DFT results

## Ti2InAl (I-4m2)
MACE-MPA-0 (machine-learned potential) results
mean atomic volume: 17.7 Å³/atom

## AlCl3 (R-3), at 3 GPa
rev-vdW-DF2 results
mean atomic volume: 19.9 Å³/atom
lab value: AlCl3 (C2/m) at ambient pressure: volume = 22.09 Å³/atom (diffraction)

## ordered InP0.25As0.25Sb0.5 (Pmm2), at 6 GPa
r²SCAN results
longest In–X distance (X = first-shell neighbor): 2.719 Å
ΔV/V0: -8.864 %

## Ta2WRu2 (I4mm)
PET-OMat-S (machine-learned potential) results
mean atomic volume: 16.1 Å³/atom

## HfZrTiS6 (P3m1)
vdW-DF-cx results
calculated direct gap Eg,dir: 0.377 eV

## CdHgBe5S7 (R3m)
PBEsol results
C13: 47.69 GPa
C33: 194.1 GPa
C44: 36.00 GPa
ν_VRH: 0.281
polycrystalline longitudinal sound velocity: 5.751 km/s
transverse elastic wave velocity in the polycrystal: 3.175 km/s

## ordered Hg0.2Cd0.8Se (R3m)
PET-MAD-S 1.6 (machine-learned potential) results
ΔHf: -0.66 eV/atom

## ScAgSe2 (P-42_1m)
MS0 results
mh* (harmonic average over directions): 0.455 mₑ

## Rb2MgCdAs2 (P-4m2)
BEEF-vdW results
bulk elastic modulus: 22 GPa

## monoclinic Cu2GeS3 (Cc), +1.6% uniaxial strain along [001]
PBEsol results
lowest ω_opt(Γ) (< 0 if imaginary): 68.31 cm^-1

## ordered AgGa0.5Al0.5O2 (P-6m2)
TASK results
average electron effective mass: 0.53 mₑ

## infinite-layer LaNiO2
HSE06 results
density of states N(E) averaged over approximately EF ± 0.2 eV: 0.061 states/eV per atom
spin polarization ratio near the Fermi energy: 65.74 %
largest atomic spin magnetic moment: 1.012 μB

## ZnFeP2O7 (P1)
PBEsol results
transverse elastic wave velocity in the polycrystal: 3.203 km/s
ΘD (elastic): 474.6 K

## Ga4SnAs2Se (I-42m)
optB86b-vdW results
remark: doubtful: it includes the strain energy of another functional's geometry
ΔHf: -0.25 eV/atom

## In7P6Sb (R3m), +1.5% shear strain between [1-100] and [11-20]
PBE0+SOC results
calculated E_gap: 0.38 eV

## Sr2In (I4/mmm)
PBEsol results
C13: 15.18 GPa
C33: 23.99 GPa
C44: 16.17 GPa
free-carrier plasma energy averaged over all directions: 3.863 eV
Drude ħω_p (ab-plane component): 3.878 eV
Drude plasma energy ħω_p along the c axis: 3.831 eV